Calculated properties

La3BiCu2O8 (space group P4mm), (103) surface by r2SCAN meta-GGA -> surface energy 0.85 J/m2
KNa3Ga4Te6 (space group C2/m) by r2SCAN+rVV10 -> elastic shear modulus 15 GPa, elastic modulus 37 GPa
Ca3As4 (space group Fdd2) by r2SCAN meta-GGA -> ε∞ (r2SCAN) 11.70
MgPd2Cu(116) (space group I4/mmm) by r2SCAN meta-GGA -> surface energy 1.54 J/m2
Pt4AuZn (space group Cmmm) by r2SCAN meta-GGA -> mean atomic volume 15.3 Å³ per atom
Y3ZrN4 (space group Pm-3m) by r2SCAN meta-GGA -> density 6.20 g/cm3, energy relative to competing phases 41 meV per atom, atomization energy per atom 6.58 eV per atom, DOS(EF) 0.14 per eV per atom
NiNb2O6 (space group P42/mnm), (110) surface by r2SCAN+U+rVV10 -> surface energy 1.26 J/m2
C15 YIr2 by revTPSS -> density 14.90 g/cm3, DOS(EF) 0.54 per eV per atom
LiCdInSe3(101) (space group P21) by r2SCAN+rVV10 -> surface energy 0.39 J/m2
Fe5Ga3Ge2(310) (space group C2/m) by r2SCAN meta-GGA -> work function Φ 4.32 eV
MgHg2Se2S (space group Cmc21) by r2SCAN meta-GGA -> formation energy from the elements -0.67 eV per atom
pre-perovskite PbTiO3 (space group I4/m) by DD-r2SCANH with spin-orbit coupling -> computed VBM–CBM gap 4.10 eV
MgFeGaO4 (space group P4122) by r2SCAN, with faces that a learned potential relaxed and DFT didn't -> 5 nm particle formation energy from slabs optimized with a machine learning potential rather than DFT -2.066 eV per atom
RbKMnCl4 (space group P21/m) by r2SCAN+U+rVV10 -> elongation of the equilibrium crystal shape 1.278, flatness of the minimum-surface-energy crystal shape 1.01, surface area fraction of the dominant form on the equilibrium crystal shape 35 %, average surface energy of the equilibrium crystal shape 0.18 J/m2, ΔEf (5 nm particle) -1.929 eV per atom, degree of sphericity of the equilibrium crystal habit 0.88
orthorhombic CZSiS by HSE06 hybrid DFT -> mean atomic volume 18.3 Å³ per atom; vs measured: volume 18.26 Å³/atom (296 K, diffraction)
Ag8Al3(20-5) (space group C2/m) by r2SCAN meta-GGA -> surface energy 1.10 J/m2